Calculated properties

Crystal, Symmetry, Case, Theory, B0 [GPa], observed
L12 ScAl₃, -, -, PBEsol, 92, "bulk modulus = 91.5 GPa (L12 ordered cubic, 298 K)"
SrB6, Pm-3m, -, PBEsol, 152, -
SnSi3, P3m1, -, PBEsol, 74, -
GaAl₂P₂As, I4̄m2, -, SCAN, 87, -
zinc-blende GaP, -, -, PBEsol, 85, bulk modulus = 89.3 GPa
alpha-CsCl, Pm3̄m, at 6 GPa, LDA, 53, CsCl (Pm-3m) at ambient pressure: bulk modulus = 17.1 GPa (piston volume)
cubic NbC, -, -, PBEsol, 322, "bulk modulus = 281 GPa (powder, synchrotron X-ray diffraction in a diamond anvil cell to 38 GPa)"
InGaAlSb₃, Imm2, -, PBEsol, 49, -